compound  symmetry  case  functional  remark  result  experiment
ZnTa2O6  C2, No. 5  -  GGA-PBE  -  volume 12.8 Å³/atom  ZnTa2O6 (Pbcn): volume 11.32 Å³/atom (diffraction)
2H-MoTe2  P63/mmc  sheet, 2 layers  rev-vdW-DF2  -  mean distance to the nearest neighbour 2.729 Å; height between the outermost atoms 10.65 Å; mean spacing of the layers 7.027 Å  -
ordered In0.5Ga0.5Se  P-6m2, No. 187  Al-for-Ga substitution (AlGa), 1-in-8 replacement  PBE+D3(BJ)  -  lattice constant a 3.899 Å; lattice constant c 16.26 Å; mean distance from the doped site to its 4 nearest neighbours 2.472 Å; change in volume per atom 0.105 %  -
AuFeSe2  R3m  (11-20) surface, 4.1 Å film  GGA-PBE  -  work function 5.32 eV  -
CsKPtC2  P3m1, No. 156  -  GGA-PBE  -  density 4.695 g/cm³; mean distance to the nearest neighbour 2.201 Å; mean distance from Cs to its 15 nearest neighbours 3.727 Å; mean distance from K to its 15 nearest neighbours 3.742 Å  -
ScZnAlO4  R3m  Li substituting for Zn, under -3% of biaxial strain in the (0001) plane (on the ordered crystal's own axes), 1 in 4  GGA-PBEsol  doubtful  computed widest gap near the Fermi level 3.663 eV  -
parascandolaite (KMgF3)  -  Zn-for-Mg substitution (ZnMg), 1-in-7 replacement  r²SCAN  doubtful: it includes the strain energy of another functional's geometry  substitution energy 3.83 eV  -
Pb2TiSnO6  I4mm, No. 107  -  MACE-MPA-0 (machine-learned potential)  -  formation energy -2.01 eV/atom  -
RuCoPt3Al5  Amm2, No. 38  -  GGA-PBE  -  density 10.58 g/cm³; mean distance to the nearest neighbour 2.582 Å; lattice constant a 3.252 Å; lattice constant b 4.122 Å; lattice constant c 20.62 Å; mean distance from Pt to its 14 nearest neighbours 2.805 Å  -
MgCuAl2  Cmcm  Au substituting for Cu, 1 in 8  MACE-MPA-0 (machine-learned potential)  -  substitution energy -0.64 eV  -
ordered TiSi0.5Ge0.5O4  Immm, No. 71  Nb-for-Ti substitution (NbTi), 1-in-6 replacement  GGA-PBEsol  -  computed widest gap near the Fermi level 1.153 eV; computed gap between filled and empty levels 0.000 eV  -
TiCoCuAl  Pmm2, No. 25  -  EAM (force field)  doubtful: it relaxed to a cell whose proportions differ from the given one's by over 8%  volume 14.3 Å³/atom  -
AuCu2Al  Pmmm, No. 47  (110) slab, 4.4 Å thin film  GGA-PBEsol  -  density of states within about 0.2 eV of the Fermi level 0.310 states/eV per atom  -
Sn3H  -  two-dimensional structure  r²SCAN  -  electron affinity 4.44 eV  -
ZrNbN2  P-6m2  (11-20) surface, 7.6 Å film  AM05  doubtful: it includes the strain energy of another functional's geometry  surface energy 2.78 J/m2  -
ordered W0.5Mo0.5Si2  Cmme, No. 67  (110) slab, 3.9 Å thin film  r²SCAN  doubtful: it includes the strain energy of another functional's geometry  surface energy 2.58 J/m2  -
MnZrO3  R-3, No. 148  neutral interstitial H atom (H_i), 40-atom host supercell, chemical potentials taken from the elemental phases  DFT-LDA  doubtful: it includes the strain energy of another functional's geometry  formation energy 1.68 eV  -
CuInSe2  P-4m2  neutral Cu vacancy, 32-atom cell, from the pure elements  r²SCAN  -  formation energy 0.46 eV  -
LaCu2In  Fm-3m  Pt substituting for Cu, 1 in 16  r²SCAN  -  density of states within about 0.4 eV of the Fermi level 0.438 states/eV per atom  -
Nb2AlC MAX phase  P63/mmc  (11-20) surface, 7.7 Å film  PET-OMAD-S (machine-learned potential)  -  surface energy 2.66 J/m2  -
Li8SnWO8  P-1, No. 2  -  GGA-PBE  -  density 4.057 g/cm³; mean distance to the nearest neighbour 1.898 Å; lattice constant a 5.705 Å; lattice constant b 5.709 Å; lattice constant c 6.695 Å; mean distance from W to its 4 nearest neighbours 1.896 Å  -
Ni2PAs  P-6m2  (11-20) surface, 7.0 Å film  GGA-PBE  -  work function 4.87 eV  -
PbSnI2Br2  -  two-dimensional structure  rSCAN  -  electron affinity 4.14 eV  -
WN  P6_3mc, No. 186  -  GGA-PBE  -  lattice constant a 2.918 Å; lattice constant c 6.457 Å  -